DFT results

Crystal & Space group & Case & Theory & Result & measured \\
\hline
ordered ZnS0.5Se0.5 & P3m1 & under uniaxial strain of -0.75% in the [11-20] direction & PBE & lowest q = 0 optical phonon frequency ν_opt (minus sign if imaginary) 58.31 1/cm & - \\
Ni4PtGe & P-6m2 & - & MACE-MPA-0 (machine-learned potential) & lowest q = 0 optical phonon frequency ν_opt (minus sign if imaginary) -32.14 1/cm & - \\
PbGe3Si2N8 & Pm & - & MACE-MPA-0 (machine-learned potential) & lowest q = 0 optical phonon frequency ν_opt (minus sign if imaginary) 40.30 1/cm & - \\
CdMnSe2 & I-42d & - & SevenNet-0 (machine-learned potential) & lowest q = 0 optical phonon frequency ν_opt (minus sign if imaginary) 49.74 1/cm & - \\
PbZrO3 & Amm2 & - & PBEsol & lowest q = 0 optical phonon frequency ν_opt (minus sign if imaginary) -70.88 1/cm & - \\
SiTe2 & Ibam & - & PET-MAD-S 1.6+D3(BJ) (machine-learned potential) & lowest q = 0 optical phonon frequency ν_opt (minus sign if imaginary) 38.32 1/cm & - \\
TaSbO5 & I4mm & - & PET-OMat-S (machine-learned potential) & lowest q = 0 optical phonon frequency ν_opt (minus sign if imaginary) -146.1 1/cm & - \\
ordered Hg0.25Zn0.75Te & P3m1 & - & PBE+D3 & lowest q = 0 optical phonon frequency ν_opt (minus sign if imaginary) -46.17 1/cm & - \\
BN & Fmm2 & at p = 4 GPa & GFN1-xTB (tight binding) & lowest q = 0 optical phonon frequency ν_opt (minus sign if imaginary) 617.7 1/cm & - \\
B2 PdIn & - & (001) in-plane biaxial strain of +2% & PET-MAD-S 1.6 (machine-learned potential) & lowest q = 0 optical phonon frequency ν_opt (minus sign if imaginary) 125.0 1/cm & - \\
rhombohedral BiFeO3 & - & at p = 5 GPa & PBEsol & lowest q = 0 optical phonon frequency ν_opt (minus sign if imaginary) 99.16 1/cm & - \\
Cu4NH & P-43m & - & PBEsol & lowest q = 0 optical phonon frequency ν_opt (minus sign if imaginary) 59.77 1/cm & - \\
PrFeS3 & Pm-3m & - & PET-OMat-S (machine-learned potential) & lowest q = 0 optical phonon frequency ν_opt (minus sign if imaginary) -133.8 1/cm & - \\
TaMoS4 & P-6m2 & -1% biaxial strain in the (0001) plane & PBE+D3(BJ) & lowest q = 0 optical phonon frequency ν_opt (minus sign if imaginary) 28.17 1/cm & - \\
BaFe2HfO6 & P4/mmm & - & SevenNet-l3i5 (machine-learned potential) & lowest q = 0 optical phonon frequency ν_opt (minus sign if imaginary) -245.5 1/cm & - \\
WMo & Cmme & +2% biaxial strain in the (010) plane, other dimensions held & PBE & lowest q = 0 optical phonon frequency ν_opt (minus sign if imaginary) 91.31 1/cm & - \\
InGaPAs & P3m1 & (0001) in-plane biaxial strain of -2.4% & GFN1-xTB (tight binding) & lowest q = 0 optical phonon frequency ν_opt (minus sign if imaginary) 34.17 1/cm & - \\
In3As2Sb & I-4m2 & - & MACE-MPA-0 (machine-learned potential) & lowest q = 0 optical phonon frequency ν_opt (minus sign if imaginary) 47.38 1/cm & - \\
CSi3 & P3m1 & - & LDA & lowest q = 0 optical phonon frequency ν_opt (minus sign if imaginary) 134.7 1/cm & - \\
Fe3Al & Fm-3m & - & MEAM (force field) & lowest q = 0 optical phonon frequency ν_opt (minus sign if imaginary) 232.3 1/cm & - \\
AgCrTe2 & R3m & - & PET-OMat-S (machine-learned potential) & lowest q = 0 optical phonon frequency ν_opt (minus sign if imaginary) 53.38 1/cm & - \\
ScGaZnO4 & R3m & in the InGaZnO4 lattice & CHGNet 0.3.0 (machine-learned potential) & lowest q = 0 optical phonon frequency ν_opt (minus sign if imaginary) 93.93 1/cm & - \\
Ti3Ir3GeSi2 & P-62m & - & MACE-MPA-0 (machine-learned potential) & lowest q = 0 optical phonon frequency ν_opt (minus sign if imaginary) 77.34 1/cm & - \\
rock-salt AgCl & Fm-3m & under uniaxial strain of -1.6% in the [001] direction & PBE & lowest q = 0 optical phonon frequency ν_opt (minus sign if imaginary) 83.43 1/cm; average high-frequency dielectric constant 4.950; polarization-averaged long-wavelength refractive index 2.225; double refraction (n_e − n_o) 0.038 & unstrained AgCl (Fm-3m): electronic permittivity = 3.97, refractive index = 2 (infrared) \\
4H-Cu & - & under uniaxial strain of +1.5% in the [11-20] direction & LDA & lowest q = 0 optical phonon frequency ν_opt (minus sign if imaginary) 82.59 1/cm & - \\
tetragonal ZrOS & - & - & r²SCAN & lowest q = 0 optical phonon frequency ν_opt (minus sign if imaginary) 166.3 1/cm & - \\
MgScSe2I & I-4m2 & - & PET-MAD-S 1.6+D3(BJ) (machine-learned potential) & lowest q = 0 optical phonon frequency ν_opt (minus sign if imaginary) 40.48 1/cm & - \\
2H-PbI2 & - & (0001) in-plane biaxial strain of -0.75% & PBE+D3(BJ) & lowest q = 0 optical phonon frequency ν_opt (minus sign if imaginary) 62.81 1/cm; average high-frequency dielectric constant 6.299; polarization-averaged long-wavelength refractive index 2.510 & unstrained PbI2 (2H, P-3m1): electronic permittivity = 6.1 (in the basal plane); unstrained PbI2 (P-3m1): refractive index = 2.7 \\
Sn2CdSe3 & P-3m1 & - & PET-OMAD-S (machine-learned potential) & lowest q = 0 optical phonon frequency ν_opt (minus sign if imaginary) 59.30 1/cm & - \\
NaAgO & F-43m & (001) in-plane biaxial strain of +2% & PBEsol & lowest q = 0 optical phonon frequency ν_opt (minus sign if imaginary) 87.50 1/cm & - \\
LiCNS & P63mc & - & PET-MAD-S 1.6 (machine-learned potential) & lowest q = 0 optical phonon frequency ν_opt (minus sign if imaginary) 24.03 1/cm & - \\
RuAs2 & Pnnm & in the RuP2 lattice & MACE-MPA-0 (machine-learned potential) & lowest q = 0 optical phonon frequency ν_opt (minus sign if imaginary) 120.4 1/cm & - \\